Compound; Symmetry; Case; Functional; Remark; Result; experimental value
ε-FeSi; P213; +1.6% uniaxial strain along [111]; DFT-PBEsol; without LO-TO splitting; ω_max(Γ) 479 cm⁻¹; unstrained FeSi (cubic B20, P213): highest zone-centre phonon 436 cm⁻¹ (Raman scattering)
GeSi2N4; Pm; -3% uniaxial strain along [010]; DFT-PBEsol; -; "distance from Si to its farthest first-shell neighbor 1.756 Å; average lateral strain 0.581 %"; -